Simulation summary

At the DFT-HSE06 level, trigonal Sc4Al2CN [P-3m1] (in the Sc4Ga2CN lattice) shows a theoretical band gap of 0.00 eV. According to DFT-PBEsol, monoclinic NaY2AgSe4 [P2/m] has a Voigt–Reuss–Hill shear modulus of 22.39 GPa, a polycrystalline Young's modulus (Hill) of 58.99 GPa, a Poisson's ratio (Voigt–Reuss–Hill average) of 0.317, a longitudinal sound velocity vl (polycrystalline) of 3.921 km s⁻¹ and a polycrystalline shear wave velocity of 2.029 km s⁻¹. At the DFT-r2SCAN level, rhombohedral BaLa2HfO6 [R3] (in the SrLa2HfO6 lattice) shows a total (electronic + ionic) dielectric constant of 16.6. At the LDA+SOC level, rhombohedral SrPdF6 [R-3] shows a theoretical band gap of 2.06 eV. At the DFT-r2SCAN level, orthorhombic ordered RhCd0.5Hg1.5 [Cmmm] (remark: without LO-TO splitting) shows a maximum zone-center phonon frequency (no LO-TO splitting) of 160 cm-1. At the PET-OMat-S (machine-learned potential) level, tetragonal Sc4BiSb3Te4 [I4mm] (in the Sc4BiSb3Se4 lattice) (remark: without LO-TO splitting) shows a maximum zone-center phonon frequency (no LO-TO splitting) of 273 cm-1. As measured, unstrained Li2O (antifluorite, Fm-3m) has a highest zone-centre phonon of 520 cm⁻¹ (powder, Raman spectroscopy). According to r²SCAN+D3(BJ)-ATM, Li2O [Fm-3m] (+0.8% biaxial strain in the (110) plane) (remark: without LO-TO splitting) has a maximum zone-center phonon frequency (no LO-TO splitting) of 554 cm-1. At the DFT-HSE06 level, trigonal Ni2AuSn2 [P3m1] (P = 6 GPa) shows a lowest zone-center optical phonon frequency (negative if imaginary) of 79.22 cm-1. According to WC, tetragonal Er2ScInO [P4/mmm] has a total magnetic moment per atom of 0.90 μB per atom. At the DFT-r2SCAN level, tetragonal ordered MgGe0.5Si0.5N2 [I-4] (remark: doubtful) shows a hole conductivity effective mass (directional harmonic mean) of 1.417 m_0. At the r²SCAN+SOC level, rhombohedral MgScCu3Ag [R3m] shows a density of states within about 0.2 eV of the Fermi energy of 0.509 states/eV per atom. According to DFT-PBEsol, tetragonal MgPdGa [I4mm] has an orientation-averaged ρλ product of 11.92 10⁻¹⁶ Ω m², a basal-plane resistivity scaling figure of merit (ρ0λ) of 10.65 10⁻¹⁶ Ω m², a bulk resistivity × MFP, c direction of 15.66 10⁻¹⁶ Ω m² and a Poisson's ratio (Voigt–Reuss–Hill average) of 0.307. At the DFT (LDA) level, tetragonal AgPbSeF [P4/nmm] ((001) biaxial strain, ε = -1.5%) shows a mean electronic dielectric constant ε∞ of 11.08 and an orientationally averaged refractive index in the long-wavelength limit of 3.329. At the HSE12s level, SrCuSn2Si [I4mm] (on the lattice of SrPtSn2Si) shows a lowest zone-center optical phonon frequency (negative if imaginary) of 84.16 cm-1. At the DFT (LDA) level, monoclinic AgGaP2Se4S2 [C2] shows an effective mass of electrons of 0.19 m_0. According to DD-RSH-CAM, orthorhombic Ba2SrO3 [Cmcm] (P = 6 GPa) has a theoretical band gap of 5.22 eV.